Calculated properties

formula & symmetry & theory & result & experiment \\
\hline
La$_3$Fe$_2$Si$_7$ & Cmmm & r²SCAN & E$_f$ -0.44 eV per atom & - \\
Sr2NF & I41/amd & r²SCAN & ΔE$_{hull}$ 17 meV atom⁻¹; atomisation energy per atom 4.37 eV per atom; theoretical density 4.57 g/cm³ & - \\
PrPtSb & P63mc & r²SCAN & mean atoms-in-molecules (AIM) charge on Pr 1.68 e; mean atoms-in-molecules (AIM) charge on Pt -1.32 e; mean atoms-in-molecules (AIM) charge on Sb -0.36 e & - \\
Ni$_3$VTe$_4$ & P$\bar{4}$3m & r²SCAN & real permittivity ε′ at 633 nm 0.04; Im(ε) at 633 nm 15 & - \\
Y$_6$MgZn$_2$ & Immm & r²SCAN & yttrium 4d density of states at the Fermi energy per eV per yttrium atom 0.99; zinc 3d density of states at the Fermi energy per eV per zinc atom 0.015 & - \\
AgNb$_4$S$_8$ & R3m & r2SCAN+rVV10 & mean Bader basin volume V$_{Bader}$ of Ag 19.4 Å³; mean Bader basin volume V$_{Bader}$ of Nb 12.8 Å³; mean Bader basin volume V$_{Bader}$ of S 22.2 Å³ & - \\
C6H10Br2N2 & P21/c & r2SCAN+rVV10 & mean atomic volume 11.3 Å³/atom & volume = 11.59 Å³/atom (100 K, diffraction) \\
NbVPd$_6$ & P4/mmm & r²SCAN & niobium 4d density of states at the Fermi energy per eV per niobium atom 0.82; vanadium 3d density of states at the Fermi energy per eV per vanadium atom 0.90; palladium 4d density of states at the Fermi energy per eV per palladium atom 0.12 & - \\
YbAgGe & P-62m & r²SCAN & DOS at E$_F$ with SOC 2.12 per eV per atom & - \\
Rb$_5$NbS$_4$F$_2$ & Amm2 & r2SCAN+rVV10 & n(F 2p) per atom summed over filled states 5.9; centroid of the occupied F 2p PDOS (E$_{VBM}$ = 0) -2.56 eV & - \\
Mn$_2$P & Pnma & r²SCAN & mean atoms-in-molecules (AIM) charge on Mn 0.58 e; mean atoms-in-molecules (AIM) charge on P -1.17 e & - \\
Rb$_2$Cr$_2$O(AsO$_4$)$_2$ & Pnma & r2SCAN+U shifted to the HSE06 gap & refractive index extrapolated to infinite wavelength 1.75; optical dielectric constant 3.08; RI at 589 nm 1.78; long-wavelength Δn 0.031; Δn at 589 nm 0.036; Abbe number 40 & - \\
Mg$_3$Rh$_4$Ge & R$\bar{3}$m & r²SCAN & shear modulus of elasticity 83.5 GPa; Young's modulus (Y) 212 GPa; Poisson's ratio 0.27; theoretical density 8.12 g/cm³; bulk modulus B 152 GPa; Ranganathan–Ostoja-Starzewski anisotropy index 0.03 & - \\
Fr$_2$NaCoH$_6$ & P$\bar{3}$m1 & r²SCAN & calculated lowest direct bandgap 2.26 eV; calculated energy gap including spin-orbit interaction 2.22 eV; calculated lowest direct energy gap with spin–orbit effects 2.22 eV & - \\
C$_{26}$H$_{22}$N$_2$O$_{10}$S$_2$ & P$\bar{1}$ & r2SCAN+rVV10 & single-crystal elastic constant C24 1.4 GPa; single-crystal elastic constant C25 -4.5 GPa; single-crystal elastic constant C26 1.0 GPa; single-crystal elastic constant C34 -0.2 GPa; single-crystal elastic constant C35 -12.5 GPa; single-crystal elastic constant C36 -0.8 GPa & - \\
FeAuBrCl$_3$ & P1 & r2SCAN+U+rVV10 & hole mass m$_h$ at 9° off the b-axis 2.1 m₀; effective mass of holes at 12° to the bc-plane normal 3.0 m₀; m*$_h$ (24° off [10$\bar{1}$]) 3.8 m₀ & - \\